crystal  space group  case  functional  remark  result  experiment
Hf3O18Y4Zr3  Cm  -  vdW-DF3-opt1  doubtful  effective mass of electrons 0.95 m_e  -
Ta3Ti2V3  Immm  -  DFT (r2SCAN)  -  density ρ 10.21 g/cm^3; average nearest-neighbor distance ⟨d_NN⟩ 2.702 Å; a-axis lattice constant 3.174 Å; b 4.449 Å; c 18.23 Å; V-site bond length averaged over the 8 nearest neighbours 2.723 Å  -
La2PPt8  Amm2  uniaxial strain ε = +1.6% along [100]  DFT (r2SCAN)  -  mean atomic volume 18.7 Å³/atom  -
Al2Pu  Cmmm  -  DFT-PBEsol  -  E_form -0.45 eV atom⁻¹  Al2Pu (Fd-3m): formation enthalpy = -141.9 kJ/mol
AlB2-type TaB2  P6/mmm  +1.5% biaxial strain in the (10-10) plane  DFT (r2SCAN)  -  c 3.358 Å; density ρ 12.01 g/cm^3; average nearest-neighbor distance ⟨d_NN⟩ 1.993 Å; minimum first-shell coordination distance d_min of Ta 2.441 Å; longest center-to-vertex distance in the Ta coordination polyhedron 2.463 Å; (10-10) out-of-plane strain -0.850 %  unstrained TaB2 (AlB2 type, P6/mmm): density = 12.6 g/cm³ (X-ray); unstrained TaB2 (P6/mmm): a = 3.098, c = 3.227 Å
CZTS  Fmm2  -  evGW0@r2SCAN  -  theoretical band gap E_g 0.65 eV  -
Cd4SnTe5  R3m  -  vdW-DF-C09  -  effective mass of electrons 0.14 m_e  -
Hg3PbTe4  Pm  -  DFT-PBEsol  -  density ρ 7.313 g/cm^3; average nearest-neighbor distance ⟨d_NN⟩ 2.866 Å  -
CoRh3Ta12  Fm-3  -  DFT-PBEsol  -  mean atomic volume 16.5 Å³/atom  -
wurtzite indium antimonide  -  -  PBEsol+D3  -  structural energy difference relative to the C2/m form -128.8 meV atom⁻¹  -
arsenic triselenide  C2/m  uniaxial strain ε = +1% along [010]  rev-vdW-DF2  -  mean atomic volume 24.1 Å³/atom  unstrained As2Se3 (C2/m): volume = 23.13 Å³/atom (diffraction)
TiSnPt2S8  C2/m  +0.8% uniaxial strain along [001]  DFT (r2SCAN)  -  ΔE vs. the undeformed cell 0.266 meV atom⁻¹; applied uniaxial stress (σ > 0 for tension) 0.598 GPa  -
wurtzite ZnTe  P63mc  -2% uniaxial strain along [11-20]  rMGGAC  -  effective mass of electrons 0.24 m_e  unstrained ZnTe (cubic, F-43m): electron mass = 0.122 m_e
HgMgPdZr  F-43m  -  DFT-PBEsol  -  lowest zone-center optical phonon frequency (negative if imaginary) 76.04 cm⁻¹  -
IrNi2PtTi2Zn2  P-4m2  -  BLYP  -  density of states within about 0.2 eV of the Fermi energy 0.637 states/eV per atom  -
AuBi2Pt  P-3m1  -  PET-OMat-S (machine-learned potential)  -  E_form -0.19 eV atom⁻¹  -
BaLaFeSnO6  Pc  -  DFT-PBEsol  not the ground state  K_0 155 GPa  -
LiNaO6SnTe  R3  -  DD-PBE0  -  theoretical minimum direct energy gap 6.083 eV; 50th-percentile optical transition energy 12.85 eV  -
GeSeSn2Te2  P3m1  -3% biaxial strain in (0001), no Poisson relaxation  DFT (r2SCAN)  -  average nearest-neighbor distance ⟨d_NN⟩ 2.873 Å; minimum first-shell coordination distance d_min of Ge 2.824 Å; longest center-to-vertex distance in the Ge coordination polyhedron 3.139 Å  -
GeIr4Sc2Sn  P4/nmm  -  DFT (r2SCAN)  -  elastic stiffness coefficient c44 92.89 GPa; Poisson's ratio ν_H in the Hill approximation 0.308; longitudinal acoustic velocity (polycrystalline average) 4.876 km s⁻¹; transverse wave speed c_T in a polycrystalline solid 2.569 km s⁻¹; elastic-constant Debye temperature T_D 340.6 K  -
FeLa2O6Rh  R-3  -  SCAN  doubtful  hole effective mass m_h* harmonically averaged over directions 2.584 m_e  -
Zr6FeCd5  Immm  at 2 GPa  r2SCAN+SOC  -  mean atomic volume 20.2 Å³/atom  -
Cl6Cs2Th  Fm-3m  -  PBEsol0  -  theoretical minimum direct energy gap 7.171 eV  -
S8SnV2W  P2/m  -  r2SCAN+D3(BJ)  -  magnetic moment 0.22 Bohr magnetons per atom  -
Au2CoPd3Sn8  Pm  -  r2SCAN+rVV10  -  theoretical band gap E_g 0.00 eV  -
CoRuW  P63/mmc  -  PET-OMat-S (machine-learned potential)  -  elastic stiffness coefficient c44 111.8 GPa; Poisson's ratio ν_H in the Hill approximation 0.284; longitudinal acoustic velocity (polycrystalline average) 5.781 km s⁻¹; transverse wave speed c_T in a polycrystalline solid 3.174 km s⁻¹; elastic-constant Debye temperature T_D 444.2 K  -
Br5ClCs2Ti  I4mm  -  OFR2  doubtful  hole effective mass m_h* harmonically averaged over directions 1.220 m_e  -
Ni4Rh  I4/mmm  (001) in-plane biaxial strain of -1%  DFT (r2SCAN)  -  mean atomic volume 11.2 Å³/atom  -
NpRu2Si2  I4/mmm  -  DFT-PBEsol  -  mean atomic volume 16.1 Å³/atom  volume = 16.33 Å³/atom (diffraction)
NbNiRu2  P4/mmm  -  SevenNet-0 (machine-learned potential)  without LO-TO splitting  maximum zone-center phonon frequency (no LO-TO splitting) 214 cm⁻¹  -
MgPbSSe  R-3m  -  PET-MAD-S 1.6 (machine-learned potential)  -  E_form -1.09 eV atom⁻¹  -
InN4Sr8  R-3m  -  optPBE-vdW  doubtful: it includes the strain energy of another functional's geometry  E_form -0.60 eV atom⁻¹  -